Calculated properties

According to GFN1-xTB (tight binding), a neutral selenium monovacancy in 2H-MoSe2 (#194) (calculated in a cell of 24 atoms) (remark: doubtful: it relaxed to a cell whose proportions differ from the given one's by over 8%) has a theoretical HOMO-LUMO energy gap ΔE_HL of 0.186 eV.
At the HSE06 hybrid DFT level, the neutral indium self-interstitial in In3GaP3Sb (#6) (calculated in a cell of 32 atoms) shows a theoretical HOMO-LUMO energy gap ΔE_HL of 0.000 eV.
According to PBE+D3(BJ), a neutral tungsten monovacancy in 2H-WS2 (#194) (calculated in a cell of 24 atoms) has a theoretical HOMO-LUMO energy gap ΔE_HL of 0.000 eV.
At the revPBE+D3(BJ) level, neutral cadmium on the magnesium site in MgCd2ZnO4 (#156) (calculated in a cell of 32 atoms) shows a theoretical HOMO-LUMO energy gap ΔE_HL of 0.157 eV.
According to DFT (PBE), neutral gallium on the indium site (site 3 of 7) in In7GaAsSb7 (#1) (calculated in a cell of 32 atoms) has a theoretical HOMO-LUMO energy gap ΔE_HL of 0.018 eV.
According to AM05, neutral phosphorus on the gallium site in GaAl5P3As3 (#156) (calculated in a cell of 48 atoms) has a theoretical HOMO-LUMO energy gap ΔE_HL of 0.000 eV.
According to r2SCAN meta-GGA, a phosphorus-for-silicon substitution (site 2 of 4) in SnSi4 (#12) (substituted fraction x = 1/24) (remark: doubtful) has a theoretical HOMO-LUMO energy gap ΔE_HL of 0.000 eV.
At the DFT-LDA level, In substituting for Cd in Cd2Sn2AsP3 (C2) (1 in 8) shows a theoretical HOMO-LUMO energy gap ΔE_HL of 0.000 eV.
At the DFT (PBEsol) level, neutral aluminum on the arsenic site (next to 1 Al and 3 Ga) in Ga2AlAs3 (#4) (calculated in a cell of 24 atoms) (remark: doubtful: the moment doesn't fit the electron count, so bands are partly filled on this k-mesh) shows a theoretical HOMO-LUMO energy gap ΔE_HL of 0.000 eV.
According to DFT-LDA, In substituting for Ge in SnGeSi6 (P-42m) (1 in 4) has a theoretical HOMO-LUMO energy gap ΔE_HL of 0.000 eV.
According to DFT-LDA, In2PAs (R3m) (under +3% of biaxial strain in the (0001) plane ({111} on the underlying cubic axes)) has a theoretical HOMO-LUMO energy gap ΔE_HL of 0.047 eV.
At the RPBE+D3 level, CuAu-I ordered InGaAs2 (#115) (with +1.5% equibiaxial strain applied parallel to (001)) shows a theoretical HOMO-LUMO energy gap ΔE_HL of 0.000 eV.
According to DFT (PBE), a cadmium-for-indium substitution in InAs (#119) (biaxial ε_∥ = -3% on (001), 25% Cd) has a theoretical HOMO-LUMO energy gap ΔE_HL of 0.000 eV.
At the DFT (PBE) level, a phosphorus-for-silicon substitution in SnSiGe2 (#25) (x_P = 25%) shows a theoretical HOMO-LUMO energy gap ΔE_HL of 0.000 eV.
According to DFT (PBE), a neutral Hf vacancy in HfSnSSe3 (P3m1) (24-atom cell) (remark: doubtful: the moment doesn't fit the electron count, so bands are partly filled on this k-mesh) has a theoretical HOMO-LUMO energy gap ΔE_HL of 0.000 eV.
According to DFT-LDA, S substituting for As (site 6 of 7) in In4Al4As7Sb (Pm) (1 in 14) has a theoretical HOMO-LUMO energy gap ΔE_HL of 0.000 eV.
At the PW91 level, a neutral antimony monovacancy (next to 1 Al, 1 Ga and 2 In) in In4GaAlSb6 (#6) (calculated in a cell of 24 atoms) shows a theoretical HOMO-LUMO energy gap ΔE_HL of 0.000 eV.
At the HSE06 hybrid DFT level, WMoS2Te2 (P-6m2) shows a theoretical HOMO-LUMO energy gap ΔE_HL of 0.092 eV.
According to revPBE, a neutral W vacancy (site 2 of 3) in W3MoO12 (P4mm) (32-atom cell) has a theoretical HOMO-LUMO energy gap ΔE_HL of 0.000 eV.
At the r2SCAN+D3(BJ) level, N substituting for S in Mo2SSe3 (P3m1) (1 in 4) shows a theoretical HOMO-LUMO energy gap ΔE_HL of 0.000 eV.
At the HSE06@PBE level, Se substituting for F in KAuF4 (I4/mcm) (1 in 16) shows a theoretical HOMO-LUMO energy gap ΔE_HL of 1.551 eV, a net spin magnetic moment per cell of 1 μB and a maximum site-projected spin moment of 0.359 μB.
At the optB88-vdW level, a neutral germanium monovacancy (site 3 of 3) in SiGe7 (#160) (+1.6% biaxial strain in the (111) plane, 32-atom supercell) shows a theoretical HOMO-LUMO energy gap ΔE_HL of 0.000 eV.
According to HSE06@PBE, a neutral germanium monovacancy (site 2 of 2) in Ge3SiO8 (#5) (calculated in a cell of 24 atoms) has a theoretical HOMO-LUMO energy gap ΔE_HL of 2.396 eV, a net spin magnetic moment per cell of 4 μB and a maximum site-projected spin moment of 0.582 μB.
According to DFT-LDA, an aluminum-for-germanium substitution (site 2 of 5) in Ge9Si (#119) (substituted fraction x = 1/27) has a theoretical HOMO-LUMO energy gap ΔE_HL of 0.000 eV.
At the RPBE level, a cadmium-for-iron substitution (site 1 of 2) in LaBiFe2O6 (#146) (substituted fraction x = 1/6) shows a theoretical HOMO-LUMO energy gap ΔE_HL of 0.000 eV and a theoretical largest energy gap near the Fermi level of 0.265 eV. Measurements on undoped LaBiFe2O6 (orthorhombic perovskite, Pnma) find a band gap of 2.17 eV (ceramic, UV-Vis-NIR diffuse reflectance).
According to HSEsol, a silicon-for-gallium substitution in In3GaTeSe3 (#156) (substituted fraction x = 1/4) (remark: doubtful: the step to a band edge, which was taken from another method's bands, may not hold here) has a theoretical HOMO-LUMO energy gap ΔE_HL of 0.000 eV.
At the DFT (PBE) level, Al substituting for Si in Ge3Si (R-3m) (1 in 8) shows a theoretical HOMO-LUMO energy gap ΔE_HL of 0.000 eV.
According to HSE06@PBE, neutral tellurium on the sulfur site in SnPb3SSe2Te (#47) (calculated in a cell of 32 atoms) (remark: doubtful: the k-points may have missed a band edge, or a crossing of bands) has a theoretical HOMO-LUMO energy gap ΔE_HL of 0.137 eV.
At the r2SCAN meta-GGA level, a gold-for-mercury substitution (site 2 of 3) in MgCd2Hg3Te6 (#156) (x_Au = 16.7%) (remark: doubtful) shows a theoretical HOMO-LUMO energy gap ΔE_HL of 0.000 eV.
According to PBE+D3(BJ), N substituting for S (site 5 of 7) in Mo4S7Se (P3m1) (14.3% N) has a theoretical HOMO-LUMO energy gap ΔE_HL of 0.000 eV.
According to vdW-DF-C09, In2Ga2Se3Te (P3m1) has a theoretical HOMO-LUMO energy gap ΔE_HL of 0.083 eV.
According to rev-vdW-DF2, an oxygen-for-nitrogen substitution in rocksalt ScN (#225) (x_O = 12.5%) has a theoretical HOMO-LUMO energy gap ΔE_HL of 0.000 eV.